Simulation summary

formula; space group; system; functional; remark; result; measured
Sr2ZrNbO6; P4/mmm, tetragonal; -; SevenNet-0 (machine-learned potential); -; wavenumber of the lowest-lying optical phonon at the Brillouin zone centre (negative if imaginary) -38.63 cm⁻¹; -
WCu; Pmma, orthorhombic; on the lattice of WIr; DFT-LDA; -; "density of states within about 0.2 eV of the Fermi energy 0.666 states/eV per atom; mean Fermi speed 4.369 10⁵ m/s"; -
NdGa3; Pm-3m, cubic; -1.6% biaxial strain in the (001) plane; WC; -; "density of states within about 0.4 eV of the Fermi energy 1.437 states/eV per atom; max. atomic spin moment ms 3.178 μB"; -
CoPd2NiGe4; Pm, monoclinic; +1.5% uniaxial strain along [001]; AM05; -; density of states within about 0.2 eV of the Fermi energy 0.311 states/eV per atom; -
Ta3W3N4; P4mm, tetragonal; +2.25% uniaxial strain along [001], other dimensions held; r2SCAN meta-GGA; -; "average nearest-neighbour interatomic distance 2.196 angstrom; minimum first-shell coordination distance d_min of W 2.178 angstrom; maximum distance from W to its first-shell neighbors 2.332 angstrom"; -
HfSnTe4; I-4, tetragonal; -; DFT (PBE); doubtful: the gap is so narrow that the bands may be inverted; electron effective mass 0.61 m_e; -
Na3AgO; Pm-3m, cubic; -2.4% biaxial strain in the (001) plane, other dimensions held; MACE-MPA-0 (machine-learned potential); without LO-TO splitting; highest optical phonon frequency at Γ 324 cm⁻¹; -
YPt2Ga2; I4/mmm; -3% biaxial strain in the (110) plane; DFT (PBE); -; volume per atom 18.6 Å3/atom; -
GeSiN2O; Cm, monoclinic; -; CHGNet 0.3.0 (machine-learned potential); -; volume per atom 13.1 Å3/atom; -
ScBiFe2O6; R3, rhombohedral; no spin; DFT (PBE); doubtful; relative energy vs. the run started from ferromagnetic order 380.5 meV per Fe atom; -
Na3Li3Cl4I2; P2/m, monoclinic; -1.5% biaxial strain in the (100) plane; DFT (PBEsol); -; volume per atom 21.9 Å3/atom; -
Sc2AgSnN4; P-6m2, hexagonal; -; PET-MAD-S 1.6 (machine-learned potential); without LO-TO splitting; highest optical phonon frequency at Γ 556 cm⁻¹; -
CoPt2NiAl4; Pm, monoclinic; -; SevenNet-0 (machine-learned potential); -; "modulus of rigidity (Hill average) 28.90 GPa; Young's modulus E in the Hill approximation 80.30 GPa"; -
Sc4TiN4P; Cm, monoclinic; -; MACE-MPA-0 (machine-learned potential); -; wavenumber of the lowest-lying optical phonon at the Brillouin zone centre (negative if imaginary) 107.5 cm⁻¹; -
ordered SnS0.5Se1.5; P3m1, trigonal; -; r2SCAN meta-GGA; doubtful: it includes the strain energy of another functional's geometry; enthalpy of formation -0.43 eV/atom; -
ordered Si3.5Ge0.5C3; Cm, monoclinic; -; PET-OMAD-S (machine-learned potential); without LO-TO splitting; highest optical phonon frequency at Γ 942 cm⁻¹; -
SrAl2ZrO6; Imm2, orthorhombic; -; DFT (PBE); doubtful; hole effective mass (harmonic mean over directions) 1.287 m_e; -
cubic LaAlO3; Pm-3m; -1.2% biaxial strain in the (111) plane; MACE-MPA-0 (machine-learned potential); -; "strain-induced change in total energy 4.514 meV atom⁻¹; mean in-plane normal stress in the tension-positive convention -5.532 GPa"; -
BiSb3Se3Te3; R3m, rhombohedral; -0.75% biaxial strain in the (001) plane; PET-OMAD-S+D3(BJ) (machine-learned potential); -; "strain-induced change in total energy 0.446 meV atom⁻¹; mean in-plane normal stress in the tension-positive convention -0.337 GPa"; -
2H-Ag; -; -; PBE+D4; without LO-TO splitting; highest optical phonon frequency at Γ 180 cm⁻¹; -
InGaNAs; R3m, rhombohedral; -; MACE-MPA-0 (machine-learned potential); -; volume per atom 19.5 Å3/atom; -
defect chalcopyrite CdGa2Se4; I-4; -; r2SCAN meta-GGA; -; electron effective mass 0.17 m_e; electron mass = 0.14 m_e (single crystal, 13 K, analysis of measured exciton spectra)
TaNbRu5Co; Immm, orthorhombic; -1.5% uniaxial strain along [100]; MACE-MPA-0 (machine-learned potential); -; "strain-induced change in total energy 2.951 meV atom⁻¹; stress along the uniaxial loading direction (positive for tension) -4.396 GPa"; -
MgSiO3; C2/m, monoclinic; -; r2SCAN meta-GGA; doubtful: it includes the strain energy of another functional's geometry; enthalpy of formation -2.86 eV/atom; MgSiO3 (enstatite, Pbca): formation enthalpy = -1550 kJ/mol (298 K)
YNbO4; Cmmm, orthorhombic; at 12 GPa; HSE06@PBE; -; calculated lowest direct bandgap 4.586 eV; YNbO4 (monoclinic fergusonite, C2/c) at ambient pressure: band gap = 4.55 eV (powder, UV-vis diffuse reflectance)
TaIrTe4; -; nanosheet; DFT (PBEsol); doubtful: so small a gap may close between the k-points; calculated energy gap 0.04 eV; -
PdNi3Si8; Cmmm, orthorhombic; -; PET-OMat-S (machine-learned potential); -; wavenumber of the lowest-lying optical phonon at the Brillouin zone centre (negative if imaginary) 56.21 cm⁻¹; -
ordered TiW0.5Mo0.5Si2; Pm, monoclinic; +3% biaxial strain in the (001) plane, other dimensions held; DFT (PBE); -; "average nearest-neighbour interatomic distance 2.589 angstrom; minimum first-shell coordination distance d_min of Mo 2.587 angstrom; maximum distance from Mo to its first-shell neighbors 2.684 angstrom"; -
Hf2Ti2CrC5; R-3m; -; DFT (PBEsol); -; volume per atom 10.4 Å3/atom; -
α-PbO2-type TiO2; -; -; PET-OMat-S (machine-learned potential); -; "modulus of rigidity (Hill average) 79.49 GPa; Young's modulus E in the Hill approximation 210.6 GPa; polycrystalline Poisson's ratio ν (Hill average) 0.325; longitudinal wave speed cL in a polycrystal 8.534 km s⁻¹; isotropic aggregate VS 4.348 km s⁻¹; Debye characteristic temperature from elastic data 662.1 K"; "TiO2 (P42/mnm): Young's modulus = 284.2 GPa (density 4250 kg/m3, read from graph), Poisson's ratio = 0.28 (296 K, purity 99.6%, sample density 4.01 g/cm3); TiO2 (phase not stated): shear modulus = 112 GPa, Debye temperature = 760 K (limit as T approaches 0 K); TiO2 (rutile, P42/mnm): longitudinal speed of sound = 9.21 km/s, transverse speed of sound = 5.04 km/s (isotropic polycrystalline average)"
ordered NiGe0.5Si0.5; Pmc2_1, orthorhombic; +2% uniaxial strain along [001]; MACE-MPA-0 (machine-learned potential); -; volume per atom 12.9 Å3/atom; -
Cs2RbPb3I9; P-3m1, trigonal; -; PET-OMAD-S (machine-learned potential); -; volume per atom 48.9 Å3/atom; -